At the the learned potential PET-MAD, at its own relaxed structure and not DFT's level, trigonal Mo6NH2 (space group P-31m) shows a MLIP-relaxed volume of 11.67 Å³/atom, a formation energy ΔEf with structures relaxed and evaluated by a machine-learned interatomic potential of -0.033 eV per atom and a machine-learned force field energy above the hull of competing phases at MLFF-optimised geometries of 111 meV/atom.
At the the learned potential PET-MAD, at its own relaxed structure and not DFT's level, NaBO2 (space group P21) shows a MLIP-relaxed volume of 12.68 Å³/atom, a formation energy ΔEf with structures relaxed and evaluated by a machine-learned interatomic potential of -2.402 eV per atom and a machine-learned force field energy above the hull of competing phases at MLFF-optimised geometries of 42 meV/atom. Experiment gives NaBO2 (R-3c) a volume of 11.08 Å³/atom (diffraction) and a formation enthalpy of -977 kJ/mol, or -2.531 eV/atom (298 K).
According to the learned potential PET-MAD, at its own relaxed structure and not DFT's, rhombohedral Ti3B4C (space group R-3m) has a MLIP-relaxed volume of 8.98 Å³/atom, a formation energy ΔEf with structures relaxed and evaluated by a machine-learned interatomic potential of -1.097 eV per atom and a machine-learned force field energy above the hull of competing phases at MLFF-optimised geometries of -9 meV/atom.
At the the learned potential PET-MAD, at its own relaxed structure and not DFT's level, monoclinic CsAsSe2 (space group C2/m) shows a MLIP-relaxed volume of 36.49 Å³/atom, a formation energy ΔEf with structures relaxed and evaluated by a machine-learned interatomic potential of -0.739 eV per atom and a machine-learned force field energy above the hull of competing phases at MLFF-optimised geometries of 23 meV/atom. Experimentally, CsAsSe2 (Pbca) has a volume of 34.04 Å³/atom (diffraction).
At the the learned potential PET-MAD, at its own relaxed structure and not DFT's level, rhombohedral Tc3C (space group R-3m) shows a MLIP-relaxed volume of 12.29 Å³/atom, a formation energy ΔEf with structures relaxed and evaluated by a machine-learned interatomic potential of 0.189 eV per atom and a machine-learned force field energy above the hull of competing phases at MLFF-optimised geometries of 242 meV/atom.
At the the learned potential PET-MAD, at its own relaxed structure and not DFT's level, BaGa2Br4 (space group Pmmn) shows a MLIP-relaxed volume of 32.83 Å³/atom, a formation energy ΔEf with structures relaxed and evaluated by a machine-learned interatomic potential of -1.359 eV per atom and a machine-learned force field energy above the hull of competing phases at MLFF-optimised geometries of 104 meV/atom.
According to the learned potential PET-MAD, at its own relaxed structure and not DFT's, cubic Sc3SiO (space group Pm-3m) has a MLIP-relaxed volume of 15.75 Å³/atom, a formation energy ΔEf with structures relaxed and evaluated by a machine-learned interatomic potential of -1.616 eV per atom and a machine-learned force field energy above the hull of competing phases at MLFF-optimised geometries of 118 meV/atom.
According to the learned potential PET-MAD, at its own relaxed structure and not DFT's, tetragonal TeIBr (space group I-4) has a MLIP-relaxed volume of 44.49 Å³/atom, a formation energy ΔEf with structures relaxed and evaluated by a machine-learned interatomic potential of -0.194 eV per atom and a machine-learned force field energy above the hull of competing phases at MLFF-optimised geometries of 50 meV/atom.